Simulation summary

Formula, Space group, Functional, Atomic volume [A^3/atom], expt.
potassium pentachlorooxomolybdate(V), "Pnma, no. 62", r2SCAN+rVV10, 24.2, volume 25.21 Å³/atom (diffraction)